Calculated properties

TlAg3O3 in R-3c was studied in r2SCAN, where its D_calc equals 8.21 g/cm^3, its formation energy with respect to competing phases equals 43 meV atom⁻¹, its cohesive energy equals 3.08 eV per atom and its Fermi-level density of states equals 0.09 per eV per atom.

MnTiB₄ in P6/mmm was studied in r2SCAN, where its largest local moment equals 2.81 Bohr magnetons, its saturation magnetization equals 0.00 T, its magnitude of the spin polarization at the Fermi level equals 0.0 % and its energy of the lowest non-ferromagnetic order relative to the ferromagnetic state equals -14 meV per magnetic atom.

Within r2SCAN+U, NiMnH₂F₆ in P2₁/c is found to have a cell volume per atom of 11.5 Å^3/atom.

Within r2SCAN, Ce4AuN4Br3 in Amm2 is found to have a magnetic moment per atom of 0.00 μB/atom.

La6Pt3Cd2As7 in R3m (no spin) was studied in r2SCAN, where its cell volume per atom equals 24.8 Å^3/atom.

Within r2SCAN+rVV10, Mg₅SiSb₂ in I-4m2 is found to have a cell volume per atom of 26.0 Å^3/atom.

cinnabar HgTe in P3121 was studied in PBE, where its magnetic moment per atom equals 0.00 μB/atom.

Within r2SCAN+U, Li2Mn2O5 in C2 is found to have a largest local moment of 2.65 Bohr magnetons, a saturation magnetization of 0.86 T and an energy of the lowest non-ferromagnetic order relative to the ferromagnetic state of 3 meV per magnetic atom.

Within PBE, CrFeLi₂O₄ in P2/c is found to have a cell volume per atom of 9.0 Å^3/atom.

Within r2SCAN+rVV10, Cs₂SiP₂ in Ibam is found to have a cell volume per atom of 32.4 Å^3/atom. Experimentally, it has a volume of 32.66 Å³/atom (diffraction).

SiAsH5 in Cmc21 was studied in r2SCAN+D4, where its D_calc equals 1.72 g/cm^3 and its formation energy with respect to competing phases equals 73 meV atom⁻¹.

Within PBE, Mg2Rh in I4/mmm is found to have a cell volume per atom of 17.3 Å^3/atom.

MgIn2Se4 in I-4 was studied in r2SCAN+rVV10, where its calculated energy gap equals 1.86 eV.

MnCrBr6 in Fdd2 was studied in r2SCAN+U, where its largest local moment equals 4.08 Bohr magnetons, its saturation magnetization equals 0.36 T and its energy of the lowest non-ferromagnetic order relative to the ferromagnetic state equals 4 meV per magnetic atom.

AgInP2Se6 in P-31c (gap: G0W0, wavelength: 475, thickness: 500) was studied in r2SCAN+rVV10 with independent particles and G0W0's gap, where its variation of the optical absorption onset with polarisation equals 0.48 eV, its optical absorption coefficient α at 475 nm equals 6.98 per μm, its maximum theoretical power conversion efficiency (PCE) of a solar absorber layer 500 nm thick equals 14.8 % and its IPA optical dielectric constant equals 7.82.

Within PBE, TiS₂ (titanium disulfide) in P2₁/m is found to have a D_calc of 3.22 g/cm^3, a formation energy with respect to competing phases of 97 meV atom⁻¹ and a cohesive energy of 5.01 eV per atom. In the lab, TiS2 (P-3m1) shows a density of 3.28 g/cm³ and a cohesive energy of 4.94 eV per atom (heats of formation).